| crystal | symmetry | system | observed | theory | remark | result |
|---|---|---|---|---|---|---|
| Hf4InPt4Sb2Tl | I-4 | - | - | MN12-SX | - | calculated direct gap Eg,dir 1.253 eV |
| At2Ge | P6_3mc | - | - | GGA-PBEsol | - | hole effective mass (harmonic mean over directions) 1.125 m0 |
| ordered In0.4Ga0.6N | Cm | - | - | HSE | - | cell volume per atom 12.9 Å^3/atom |
| B3InN2P2 | - | 2D sheet | - | r²SCAN | - | average in-plane Young's modulus of the sheet 90.40 N/m |
| Ni7Ta | Fm-3m | uniaxial strain ε = -1.5% along [110] | - | EAM (force field) | - | cell volume per atom 11.4 Å^3/atom |
| Mg3Se5TeZn3 | P3m1 | - | - | GGA-PBEsol | - | calculated Eg 0.73 eV |
| Fe2InTi | P4/mmm | - | - | GGA-PBEsol | - | elastic stiffness constant C12 91.54 GPa; elastic stiffness constant C13 143.1 GPa; elastic stiffness constant C33 235.8 GPa; elastic stiffness constant C44 115.0 GPa; maximum atom-resolved spin moment 0.779 Bohr magnetons; spin-orbit-induced magnetic anisotropy energy (positive for an easy axis) -0.024 meV atom⁻¹ |
| ordered HgS0.5Se0.5 | P3m1 | - | - | r²SCAN | - | a 4.286 Å; lattice parameter c 7.021 Å; ρ_calc 7.616 g/cm³; mean nearest-neighbour (NN) spacing 2.600 Å |
| CaMgO10Ti4 | Amm2 | uniaxial strain ε = -0.5% along [001] | - | HSE | - | calculated Eg 4.66 eV |
| BaIn5Pd2 | Immm | - | - | PET-OMat-S (machine-learned potential) | - | K0 54 GPa |
| CClN | Pmmn | - | volume 21.63 Å³/atom (diffraction) | SevenNet-l3i5+D3(BJ) (machine-learned potential) | doubtful: it relaxed to a cell whose proportions differ from the given one's by over 8% | cell volume per atom 18.9 Å^3/atom |
| TaPt2Al3 | P4/mmm | - | - | MS0 | doubtful: it includes the strain energy of another functional's geometry | E_form -0.81 eV atom⁻¹ |
| NbSiV2 | Ama2 | - | - | GGA-PBEsol | - | cell volume per atom 13.8 Å^3/atom |
| Si2WZr2 | P4/mbm | +2.4% (001) biaxial strain | - | GGA-PBEsol | - | cell volume per atom 17.1 Å^3/atom |
| Al2O6Sr3 | I4/mmm | +2.4% (100) biaxial strain | - | r²SCAN | - | hole effective mass (harmonic mean over directions) 1.106 m0; total energy per atom referenced to zero strain 7.635 meV atom⁻¹; mean biaxial stress (tension positive) 3.940 GPa |
| In5Te6 | C2/m | -4.5% (010) biaxial strain | - | r²SCAN | - | cell volume per atom 29.6 Å^3/atom |
| In2Sc3Ga2P7 | I4mm | - | - | GGA-PBEsol | - | calculated Eg 0.00 eV |
| Co | Pm-3n | - | Co (P63/mmc): ordered moment 1.71 μB (powder, for Co) | rSCAN | - | N(E) within ~0.2 eV of EF 1.108 states/eV per atom; spin polarisation near the Fermi level -77.17 %; maximum atom-resolved spin moment 1.897 Bohr magnetons |
| Ni3Sb4 | C2/m | - | - | GGA-PBEsol | - | cell volume per atom 18.2 Å^3/atom |
| Au3Fe2Ge | P6_3/mmc | in the unit cell of Fe2Cu3Ge | - | GGA-PBEsol | - | N(E) within ~0.4 eV of EF 0.650 states/eV per atom; spin polarisation near the Fermi level -53.46 %; maximum atom-resolved spin moment 2.440 Bohr magnetons |
| AgCoCu4Sn2 | Pmm2 | +1% (010) biaxial strain | - | r²SCAN | - | cell volume per atom 14.9 Å^3/atom |
| Cs2FeF6 | P-3m1 | spins alternating (0001) planes | - | GGA-PBEsol | - | calculated Eg 0.00 eV |
| Bi2Ir2O7 | Fd-3m | +1.5% biaxial strain in the (111) plane, other dimensions held | - | DFT-LDA | - | N(E) within ~0.4 eV of EF 0.358 states/eV per atom |
| BaCu2O3 | Cmmm | -0.5% (001) biaxial strain | - | GGA-PBEsol | - | N(E) within ~0.2 eV of EF 0.301 states/eV per atom; total energy per atom referenced to zero strain 0.948 meV atom⁻¹; mean biaxial stress (tension positive) -1.661 GPa |